First-principles data

monoclinic ordered InTe0.25Se0.5S0.25 in Cm, No. 8 by HSE06+D3(BJ) → volume 28.9 Å³ per atom
tetragonal YAu4Ag2 in I4/mmm, No. 139 by r²SCAN → volume 19.3 Å³ per atom
monoclinic Ru2Rh in C2/c, No. 15 by r²SCAN → volume 13.5 Å³ per atom
orthorhombic La2SeO5 in Aem2, No. 39, at p = 8 GPa by r²SCAN → volume 15.2 Å³ per atom
tetragonal AuCu3 in I4/mmm, No. 139 by EAM (force field) → volume 13.2 Å³ per atom; vs measured: AuCu3 (Pm-3m): volume 13.08 Å³/atom (diffraction)
orthorhombic HfSeH2 in Pmn2_1, No. 31, under uniaxial strain of +2% in the [100] direction by HSE06 → volume 11.9 Å³ per atom
HfSnO4 in Cmmm by PBEsol → volume 12.4 Å³ per atom
hexagonal InYAl in P6_3/mmc, No. 194 by HSE06 → volume 22.9 Å³ per atom
InGa3Sb2As2 in P3m1 by PBEsol → volume 27.0 Å³ per atom
cubic GeF4 (tetrafluorogermane) in I-43m, No. 217 by LDA → volume 12.7 Å³ per atom; vs measured: volume 16.50 Å³/atom (diffraction)
orthorhombic ZrCuAl in Imma, No. 74 by HSE06 → volume 16.4 Å³ per atom
tetragonal BSi2As in I-42d, No. 122, biaxial ε∥ = -0.5%, (100) plane by MACE-MPA-0 (machine-learned potential) → volume 16.1 Å³ per atom
tetragonal BaZrPb2O6 in P4mm, No. 99 by PBEsol0 → volume 14.6 Å³ per atom
CsRbAg2S2 in P4mm by r²SCAN → volume 27.0 Å³ per atom
TiIrZnAl in F-43m by PBEsol → volume 14.1 Å³ per atom
tetragonal Ag2ScGaSe4 in I-4, No. 82 by WC → volume 25.6 Å³ per atom
tetragonal Sr2AlNbO6 (strontium aluminum niobate) in I4/m, No. 87, under uniaxial strain of +2.4% in the [110] direction by MACE-MPA-0+D3(BJ) (machine-learned potential) → volume 12.1 Å³ per atom
rhombohedral Ag5Sn in R32, No. 155, biaxial ε∥ = +3.6%, (10-10) plane by r2SCAN+D3(BJ)-ATM → volume 18.6 Å³ per atom
AlGa2SbO7 in Cm by SevenNet-0 (machine-learned potential) → volume 12.4 Å³ per atom
2H-carborundum in P6_3mc, No. 186, under uniaxial strain of +1.6% in the [1-100] direction by EDIP (force field) → volume 10.5 Å³ per atom; vs measured: unstrained SiC (P63mc): volume 10.34 Å³/atom (diffraction)
tetragonal ordered Mg0.25Cd0.25Zn0.5S in P-42m, No. 111, biaxial ε∥ = -2%, (001) plane by PBEsol+D3(BJ) → volume 20.4 Å³ per atom
rhombohedral ordered GaP0.2As0.2Sb0.6 in R3m, No. 160 by r2SCAN+rVV10 → volume 25.5 Å³ per atom
monoclinic Ba2SrPbSe4 in P2/m, No. 10, biaxial ε∥ = +2.25%, (001) plane by r²SCAN → volume 34.1 Å³ per atom
trigonal CsScS2O8 in P-3m1, No. 164 by PBEsol → volume 16.9 Å³ per atom